{"formula": "A15 V3Ga", "xc": "vdW-DF2", "volume per atom [Å3/atom]": 14.4}
{"formula": "corundum-type Mg4Ta2O9", "case": "r2SCAN-optimized structure", "xc": "evGW0", "calculated Eg (direct) [eV]": 7.30}
{"formula": "Tl2TeI6", "sg": "P21/c", "xc": "OFR2", "volume per atom [Å3/atom]": 39.6, "experiment": "volume = 40.12 Å³/atom (diffraction)"}
{"formula": "BaLa2ZnO5", "sg": "I4/mcm", "xc": "PBE+D3", "ΔEf [eV per atom]": -2.88}
{"formula": "C15 LaRu2", "sg": "Fd-3m", "xc": "HSEsol", "volume per atom [Å3/atom]": 18.4, "experiment": "volume = 19.49 Å³/atom (diffraction)"}
{"formula": "Bi2MnTe4", "sg": "R-3m", "xc": "optB86b-vdW", "remark": "in its own antiferromagnetic order", "magnetic moment per atom [μB per atom]": 0.00}
{"formula": "scheelite SrWO4", "sg": "I41/a", "xc": "PBE+D3", "a-axis lattice constant [Å]": 5.441, "c [Å]": 11.982, "experiment": "a = 5.4, c = 11.91 Å (scheelite type)"}
{"formula": "cerussite (PbCO3)", "sg": "Pnma", "xc": "BEEF-vdW", "a-axis lattice constant [Å]": 6.367, "b lattice parameter [Å]": 5.277, "c [Å]": 8.582, "experiment": "a = 5.182, b = 8.495, c = 6.144 Å (aragonite type, single crystal, 300 K, Pmcn setting, single-crystal XRD, on the paper's own axes)"}